SbF₃ (antimony(III) fluoride) [P2₁3] by r²SCAN+D4 → formation energy -2.44 eV/atom; vs observed: SbF3 (orthorhombic, Ama2): formation enthalpy -915.5 kJ/mol, or -2.372 eV/atom (298 K)
FeCoSi [P-3m1], transition: Curie by PBE linear response, Monte Carlo → Curie temperature by linear response 790 K
LiNa₂As [Cmcm] by PBE → density 2.30 g/cm³, energy above competing phases 53 meV/atom, cohesive energy 2.16 eV/atom
Cr₂CuTeSe₂Cl [P4₁] by r2SCAN → theoretical least direct gap 0.57 eV
Mn2Fe2Cu [P4/nmm] by r2SCAN → density 7.45 g/cm³, cohesive energy 3.90 eV/atom, states at Fermi level 0.58 per eV per atom
SnZrF₆ [Cmme] by r²SCAN+rVV10 → volume 13.8 Å³/atom; vs observed: SnZrF6 (P2/c): volume 13.83 Å³/atom (295 K, diffraction)
Na₂Se (sodium selenide) [P4/nmm] by r²SCAN+rVV10 → formation energy -1.19 eV/atom; vs observed: Na2Se (cubic, Fm-3m): formation enthalpy -343 kJ/mol, or -1.18 eV/atom (298 K)
orthorhombic sodium manganese dioxide by PBE+U → largest atomic moment 3.36 μB, magnetisation 0.00 T, lead of parallel spins over the best other order -57 meV per magnetic atom; vs observed: NaMnO2 (C2/m): ordered moment 2.92 μB (for Mn)
LuCdAl [P63mc], no spin by r2SCAN → bulk modulus 74 GPa
MgTi6Al [P-6m2] by r2SCAN → density 4.05 g/cm³, cohesive energy 4.24 eV/atom, states at Fermi level 0.90 per eV per atom
Yb4Bi3 [I-43d] by PBE → bulk modulus 40 GPa, shear modulus 23 GPa, Young's modulus 58 GPa; vs observed: bulk modulus 32 GPa (anti-Th3P4 type, polycrystal, 298 K, Murnaghan fit, 0-100 kbar, high-pressure X-ray diffraction)
cubic SrHfO3 [Pm-3m] by DD-r²SCANH with spin-orbit coupling → excess of the least direct gap over the band gap by DD-r2SCANH 0.19 eV
NiTl₂Te₂ [Pbam] by r²SCAN+rVV10 → formation energy -0.26 eV/atom
LaYGe3 [Pmma] by r2SCAN → density 6.14 g/cm³, energy above competing phases 37 meV/atom, cohesive energy 4.76 eV/atom, states at Fermi level 0.24 per eV per atom
NaYI2Br2 [P2/m] by PBE → net magnetic moment 0.00 μB/atom
NbBe4Si [P-6m2] by r2SCAN → volume 10.4 Å³/atom